| crystal | space group | system | method | remark | result | expt. |
|---|---|---|---|---|---|---|
| LuAl₃O₆ | P2₁2₁2₁ | - | DFT-r2SCAN | - | net spin moment 0.00 μB per atom | - |
| SrPb₂SnTeSe₃ | Pmmm | - | r²SCAN+rVV10 | - | modulus of rigidity 27 GPa; Young's modulus 69 GPa | - |
| Li₂Ba₄TiTcO₆F₆ | I4/mmm | - | r²SCAN+rVV10 | - | modulus of rigidity 72 GPa; Young's modulus 179 GPa | - |
| BaZnW₂Te₆ | P-1 | - | DFT-r2SCAN | - | crystal density 6.96 g/cm³; E_compound − E_competing phases 65 meV/atom; crystal binding energy relative to isolated atoms 3.85 eV per atom; density of states at the Fermi level 0.15 per eV per atom | - |
| Ca122 | I4/mmm | - | DFT-r2SCAN | - | net spin moment 0.00 μB per atom | - |
| Fe2Se3 | C2/c | - | a test of r²SCAN's magnetic order (no splitting calculated) | - | average altermagnetic spin splitting (HSE06) 0.000 eV | - |
| In2RuO5 | P-1 | - | DFT-r2SCAN | - | net spin moment 0.00 μB per atom | - |
| 6H-perovskite Ba₃CuRu₂O₉ | Cmcm | - | DFT-HSE06 | - | computed Eg (direct) 2.64 eV | - |
| BaFe12O19 | P63mc | - | DFT-HSE06 | - | formation enthalpy -1.85 eV per atom | - |
| Zn₃MoO₅ | P3 | - | DFT-r2SCAN | - | crystal density 5.72 g/cm³; E_compound − E_competing phases 67 meV/atom; crystal binding energy relative to isolated atoms 4.44 eV per atom | - |
| MnRu₂ | Cmcm | double counting: fixed, bands: pbesol, kelvin: 600 | PBEsol+DMFT at 600 K with a fixed double counting, paramagnetic | - | Eg (DMFT, paramagnetic) 0.0 eV; mass renormalisation factor within DMFT 1.43; linear specific-heat coefficient γ (DMFT, per f.u.) 9.4 mJ/(mol K²); largest long-lived local moment along one axis in paramagnetic DMFT 0.63 Bohr magnetons; largest instantaneous local magnetic moment along one axis from DMFT 2.22 Bohr magnetons | - |
| CuFeHf₂O₆ | R3 | - | r²SCAN+U | the magnetic order is undecided | net spin moment 0.50 μB per atom | - |
| Mn2RhPt | Pmmm | - | DFT-r2SCAN | - | volume per atom 14.2 Å3/atom | - |
| NaCu₃Mg₂Ru₂O₁₂ | Pn-3 | transition: Néel | HSE06 fit to orders | - | θCW (HSE06, fit to magnetic configurations) -185 K | - |
| MnHf₂TaN₅ | Cmc2₁ | - | DFT-r2SCAN | - | largest atomic magnetic moment 3.80 Bohr magnetons; saturation magnetic polarisation Js 0.00 T; ferromagnetic stabilization energy relative to the lowest competing magnetic order -45 meV per magnetic atom | - |
| Mn₂Be(310) surface | I4/mcm | - | DFT-r2SCAN | - | work function φ 4.42 eV | - |
| LiBe3ZnAs3 | R3m | no spin | DFT-r2SCAN | - | volume per atom 15.7 Å3/atom | - |
| WPN₃ | P-6m2 | - | r²SCAN+rVV10 | - | formation enthalpy -0.44 eV per atom | - |
| K2Fe2TiO6 | C2221 | - | harmonic phonons (r²SCAN, with PBEsol+U's Born charges) | - | min ω_opt(Γ) (r2SCAN, < 0 if imaginary) -52 1/cm; max. phonon frequency at q = 0 (r2SCAN, without NAC) 897 1/cm; r2SCAN frequency of the softest cell-doubling mode (imaginary shown as negative) -57 1/cm; most negative vibrational frequency with the r2SCAN meta-GGA (0 if all frequencies are real) -57 1/cm; phonon cutoff frequency from r2SCAN 900 1/cm | - |
| Ba2GeTe2Se2 | Pnma | - | r²SCAN+rVV10 | - | crystal density 5.18 g/cm³; E_compound − E_competing phases 60 meV/atom; crystal binding energy relative to isolated atoms 4.08 eV per atom | - |
| L10 iron platinum | P4/mmm | - | DFT-r2SCAN | - | formation enthalpy -0.34 eV per atom | formation enthalpy -45.9 kJ/mol (give or take 0.02) |
| YNiBO₄ | Pnma | - | r²SCAN+U | - | formation enthalpy -2.73 eV per atom | - |
| Cr₂TeSe(20-21) surface | P-6m2 | - | DFT-r2SCAN | - | γ_surf 0.51 J/m² | - |
| calcium carbide-III(10-1) surface | - | - | DFT-r2SCAN | - | γ_surf 0.54 J/m² | - |
| Ag₂RhSiSe₅ | P2₁/m | - | HSE06+D3 | - | volume per atom 22.2 Å3/atom | - |
| VRu₃Ge₂ | P-3m1 | - | DFT-r2SCAN | - | crystal density 10.23 g/cm³; E_compound − E_competing phases 41 meV/atom; crystal binding energy relative to isolated atoms 5.55 eV per atom; density of states at the Fermi level 0.16 per eV per atom | - |
| La₂NbO₄ | Ama2 | - | r²SCAN+rVV10 | - | formation enthalpy -3.27 eV per atom | - |
| Nb₄MnC₂ | Cmcm | - | DFT-r2SCAN | - | formation enthalpy -0.42 eV per atom | - |
| Ni2SnO5 | P2/c | - | r²SCAN+U+rVV10 | - | largest atomic magnetic moment 1.56 Bohr magnetons; saturation magnetic polarisation Js 0.28 T; ferromagnetic stabilization energy relative to the lowest competing magnetic order 19.7 meV per magnetic atom | - |
| NbPdS₃ | P2₁/m | - | r²SCAN+rVV10 | - | formation enthalpy -0.76 eV per atom | - |
| LaAu | I4₁md | - | a learned potential, on a structure that the potential relaxed and DFT didn't | - | volume of the MLFF-optimized structure without DFT optimization 29.00 Å3/atom; formation energy from a machine-learning potential on its own relaxed structure without DFT relaxation -0.590 eV per atom; MLIP energy above competing phases (MLIP-relaxed structure, no DFT relaxation) 185 meV/atom | - |
| Si3N4 | P-3m1 | - | DFT-HSE06 | - | computed electronic band gap 5.17 eV | Si3N4 (amorphous): band gap 5.0 eV (approximate value) |